Simulation summary

Calculations on Al20Ti2La (Fd-3m, #227) with vdW-DF-cx yield a length of lattice vector a of 14.692 Å. In experiments on Al20Ti2La (Fd-3m), a = 14.771 Å (298 K, diffraction).

With revTPSS, we obtain for α-magnesium dihydride a calculated energy gap of 4.39 eV.

With B3LYP, we obtain for c-elemental silicon a length of lattice vector a of 5.486 Å. In experiments on it, a = 5.431 Å (diamond, 298 K).

Calculations on HfRh3 (Pm-3m) with vdW-DF2 yield a net spin moment of 0.00 μB/atom.

Calculations on Sc2Co (I4/mcm) with vdW-DF2 yield a formation energy of -0.33 eV atom⁻¹. When it is measured, the formation enthalpy is -80.09 kJ/mol (powder, direct synthesis calorimetry).

With r2SCAN+rVV10, we obtain for L12 Pt3Er a volume per atom of 16.6 Å^3/atom. Experiment gives it a volume of 16.63 Å³/atom (diffraction).

Calculations on In4Ba5Te4S7 (Imm2, #44) with RPBE yield a calculated Eg^dir of 1.29 eV. When In4Ba5Te4S7 (Imm2) is measured, the band gap is 2.13 eV (optical absorption edge).

With rVV10, we obtain for iron trigallide (P4_2/mnm, #136) a volume per atom of 16.5 Å^3/atom. Measurements on it find a volume of 16.07 Å³/atom (diffraction).

With PET-OMATPES (a learned potential that was trained on r2SCAN), at its own relaxed structure and not DFT's, we obtain for sodium triborate (P2_1/c, #14) a formation energy of -2.54 eV atom⁻¹. Measurements on it find a formation enthalpy of -2299.1 kJ/mol (monoclinic, 298 K).

With vdW-DF2, we obtain for zirconium(III) chloride (P6_3/mcm, #193) a volume per atom of 28.4 Å^3/atom. In experiments on ZrCl3 (C2/m), the volume is 40.84 Å³/atom (diffraction).

Calculations on barium zinc diphosphate (P-1, #2) with revPBE yield an ε(0) of 11.2.

Calculations on RuO2 (P42/mnm) with rVV10 (remark: the same as without the splitting, since it is a metal in rVV10) yield a highest phonon frequency as q → 0 including the nonanalytic term of 678 cm⁻¹.

With vdW-DF3-opt2, we obtain for Pd2ZrIn (Fm-3m) a formation energy of -0.72 eV atom⁻¹.

With r2SCAN meta-GGA, we obtain for chalcopyrite copper gallium selenide a bulk modulus K of 70 GPa. Experimentally, it has a bulk modulus of 71 GPa (chalcopyrite).

With BLYP, we obtain for rutile stannic oxide (P4_2/mnm, #136) a bulk modulus K of 155 GPa. As measured, SnO2 (P42/mnm) has a bulk modulus of 200 GPa (cassiterite, isothermal).

With PET-OMat, Reuss's bound at 300 K, on a structure that the potential relaxed and DFT didn't, we obtain for karrooite (magnesium dititanate) (Cmcm, #63) a bulk modulus K of 152 GPa. Experiment gives it a bulk modulus of 165 GPa (karrooite (pseudobrookite type), ordered cations, K' fixed at 4, high-pressure X-ray diffraction).

With PBE+D3, we obtain for AlZr3 (Pm-3m, #221) a bulk modulus K of 107 GPa.

Calculations on empressite (AgTe) with HSEsol yield a calculated Eg^dir of 0.81 eV. When it is measured, the band gap is 0.73 eV (orthorhombic).

With HSE06+D3, we obtain for orthorhombic CaZrO3 (Pnma) a C33 of 281 GPa, a C44 of 88.7 GPa and a C66 of 102 GPa.

With SCAN, we obtain for tetragonal BaTiO3 (P4mm) a volume per atom of 13.0 Å^3/atom. Measurements on it find a volume of 12.85 Å³/atom (diffraction).

Calculations on sodium tetrahydroborate (P4_2/nmc, #137) with HSE06 hybrid DFT yield a calculated Eg^dir of 7.67 eV.

Calculations on Sn2LiAs2 (R-3m, #166) with AM05 yield a P-wave velocity of 3.37 km s⁻¹, a transverse sound velocity vt of 1.88 km s⁻¹ and a Debye characteristic temperature of 214 K.

Calculations on Y-124 (Y124) with vdW-DF2 yield a net spin moment of 0.00 μB/atom.

Calculations on EuLi2GeS4 (I-42m, #121) with B3LYP yield a calculated energy gap of 2.46 eV. When it is measured, the band gap is 2.54 eV (tetragonal).